Computed values

Sc2O3 in Pbca, No. 61 | DD-RSH-CAM | computed Eg (direct) 7.391 eV; vs lab value: Sc2O3 (Ia-3): band gap = 6.0 eV (approximate)
Ag2CuIn3 in P3m1, No. 156 | OFR2 | computed band-gap energy 0.00 eV
Ru2NiSn in P4/mmm | PBEsol+DMFT | largest screened d-shell local moment in the paramagnetic phase 0.149 μB | maximum instantaneous local moment of a d shell 1.492 μB | quasiparticle mass enhancement 1/Z 1.387
Li2Ga2S3Te in C2, No. 5 | DFT-PBEsol | volume 21.8 A^3/atom
TiVMoN3 in P3m1, No. 156 | MACE-MPA-0 (machine-learned potential) | bulk modulus B 256 GPa
WRhNi2 in P4/mmm, No. 123 | DFT-r2SCAN | heat of formation 0.01 eV/atom
gray Se | PET-MAD-S 1.6+D3(BJ) (machine-learned potential) | volume 27.5 A^3/atom; vs lab value: volume = 26.10 Å³/atom (diffraction)
CS2 in Pbcn, No. 60 | MGGAC | computed band-gap energy 3.75 eV